Calculated properties

Experiment gives unstrained Be1 O1 (P42/mnm) a volume of 6.97 Å³/atom (diffraction). We ran Tersoff (force field) on tetragonal Be1 O1 in P4_2/mnm (+4.5% uniaxial strain along [100]) and found that its mean atomic volume is 8 A^3/atom.
We ran PBEsol on orthorhombic C1 Ge2 Si2 Sn1 in Imm2 and found that its mean atomic volume is 19 A^3/atom.
When rhombohedral Al2 Mg1 O6 Sn1 in R3 (+0.5% biaxial strain in the (0001) plane) is calculated with r2SCAN, the mean atomic volume is 10 A^3/atom.
When tetragonal ordered MgS0.25Se0.5Te0.25 in P-4m2 (-0.8% uniaxial strain along [110]) is calculated with PBEsol, the mean atomic volume is 27 A^3/atom.
We ran PBEsol on rhombohedral N2 Zr3 in R-3m (-1.2% uniaxial strain along [1-100]) and found that its mean atomic volume is 14 A^3/atom.
When LaPdZnGe2 in I-4m2 (-2% biaxial strain in the (110) plane) is calculated with PBEsol, the mean atomic volume is 18 A^3/atom.
We ran PBEsol on BaSrAu in P2/m and found that its mean atomic volume is 44 A^3/atom.
Measurements on TaO2 (I41/a) find a volume of 11.31 Å³/atom (diffraction). When TaO2 in P-3m1 is calculated with rVV10, the mean atomic volume is 13 A^3/atom.
We ran rev-vdW-DF2 on alpha-N in Pa-3 and found that its mean atomic volume is 21 A^3/atom.
We ran HSE06 on orthorhombic Mo2 Ni1 Rh1 in Pmmm and found that its mean atomic volume is 14 A^3/atom.
When monoclinic Ge1 Hf1 O8 Zr2 in P2/m is calculated with N12, the mean atomic volume is 12 A^3/atom.
When triclinic P1 S1 Se2 Zn1 in P-1 is calculated with HSE06+D3(BJ), the mean atomic volume is 21 A^3/atom.
When monoclinic Cl2 Pt1 Te1 in P2_1/m is calculated with rVV10, the mean atomic volume is 26 A^3/atom.
When unstrained Pb1 Te1 (Fm-3m) is measured, the volume is 33.73 Å³/atom (diffraction). We ran PBEsol on hexagonal Pb1 Te1 in P6_3/mmc (+1.2% biaxial strain in the (11-20) plane) and found that its mean atomic volume is 34 A^3/atom.
When orthorhombic Al6 Co1 Ir2 Nb3 in Cmmm is calculated with PBEsol, the mean atomic volume is 15 A^3/atom.
We ran HSE06 on monoclinic Au1 In4 Pd2 in C2/m and found that its mean atomic volume is 22 A^3/atom.
Experiment gives unstrained Cu2HgSnSe4 (I-42m) a volume of 24.25 Å³/atom (diffraction). When stannite Cu2HgSnSe4 in I-42m (+1.5% uniaxial strain along [110]) is calculated with SevenNet-l3i5+D3(BJ) (machine-learned potential), the mean atomic volume is 25 A^3/atom.
We ran PET-OMAD-S (machine-learned potential) on Ag2AlBSe4 in I-4 and found that its mean atomic volume is 21 A^3/atom.
We ran optPBE-vdW on tetragonal ordered Cd0.5Zn0.5GeAs2 in I-4 and found that its mean atomic volume is 25 A^3/atom.
Measurements on unstrained GaN (P63mc) find a volume of 11.52 Å³/atom (diffraction). When hexagonal GaN (+1% biaxial strain in the (10-10) plane) is calculated with Tersoff (force field), the mean atomic volume is 12 A^3/atom.
When orthorhombic ordered GaAs0.8P0.2 in Imm2 is calculated with HSE06, the mean atomic volume is 22 A^3/atom.
We ran PBEsol on orthorhombic ordered Al1.5Ga0.5SbBi in Fmm2 (-3% uniaxial strain along [010]) and found that its mean atomic volume is 30 A^3/atom.
When hexagonal As1 N2 P1 V4 in P-6m2 is calculated with LDA, the mean atomic volume is 11 A^3/atom.
When triclinic Au1 Cu1 Ga1 In1 Se2 Te2 in P1 is calculated with PET-OMat-S (machine-learned potential), the mean atomic volume is 28 A^3/atom.
When ZrAgGa2 in P4/mmm (+1.5% biaxial strain in the (001) plane) is calculated with r2SCAN, the mean atomic volume is 18 A^3/atom.
When rhombohedral Ir1 Ni1 Pt1 Si3 in R3m is calculated with PBEsol, the mean atomic volume is 15 A^3/atom.
We ran OFR2 on cubic Au3 Cr1 in Pm-3m (remark: not the ground state) and found that its mean atomic volume is 17 A^3/atom.
We ran PBEsol on orthorhombic Ga5 Ti3 in Pmmm and found that its mean atomic volume is 15 A^3/atom.
When Ga4Te3Se3 in P1 (at 4 GPa) is calculated with PBEsol, the mean atomic volume is 25 A^3/atom.
We ran PET-OMat-S (machine-learned potential) on tetragonal Co5 Ni1 in P4/mmm and found that its mean atomic volume is 11 A^3/atom.
When Sn2SiGe in Imm2 is calculated with GFN1-xTB (tight binding), the mean atomic volume is 28 A^3/atom.
When cubic Al1 Mg1 Rh1 Ti1 in F-43m is calculated with PBEsol, the mean atomic volume is 15 A^3/atom.